Hg<sub>2</sub>CuBS<sub>4</sub>(100) surface [#82], 13.6 Å thin film / HSE06 / calculated E<sub>g</sub>: 1.19 eV
RhFe<sub>2</sub>Ti, (110)-oriented slab, approximately 8 Å thick / r²SCAN (remark: doubtful) / net magnetic moment μ: 1.16 μB per atom
barium manganese arsenide [#139], Y dopant on a Ba site, 1/5 substitution / PET-OMat-S (machine-learned potential) / substitution energy: 0.46 eV
Au3Zn [R-3m] / TM (remark: doubtful: it includes the strain energy of another functional's geometry) / formation energy per atom: -0.07 eV atom⁻¹
Mo<sub>4</sub>TiS<sub>8</sub>Se<sub>2</sub> [#8] / HSE06+D3(BJ) / calculated E<sub>g</sub>: 0.00 eV
Al<sub>2</sub>Co<sub>3</sub>Mg(110) surface [#123], 4.0 Å thin film / r²SCAN / N(E) within ~0.2 eV of E<sub>F</sub>: 0.668 states/eV per atom / DOS spin polarization near E<sub>F</sub>: -52.57 % / highest spin moment of any atom: 1.696 μB
chalcopyrite ZnSnAs2 [I-42d] / HSE12s / calculated width of the largest electronic gap close to E<sub>F</sub>: 0.785 eV / calculated energy separation between the highest filled and lowest empty states: 0.785 eV [experiment: band gap = 0.65 eV]
SrLi<sub>2</sub>Na<sub>2</sub>P<sub>2</sub> [#166], neutral Na-on-Li antisite defect, 49-atom cell, μ<sub>i</sub> = μ<sub>i</sub>(pure element) / PBEsol / formation enthalpy: 0.83 eV
Sr2Cu [Pnma] / PBEsol / N(E) within ~0.4 eV of E<sub>F</sub>: 0.841 states/eV per atom
MnAg<sub>3</sub>F<sub>7</sub>(010) surface [#8], 3.5 Å thin film / HSE06 / net magnetic moment μ: 0.27 μB per atom
NiCaCN, (100)-oriented slab, ≈9-Å-thick layer, indices in the ordered crystal's lattice basis / r²SCAN / work function: 2.88 eV
Sn<sub>2</sub>OFBr(110) surface [#67], 10.3 Å thin film / HISS / conduction band minimum below the vacuum level: 2.78 eV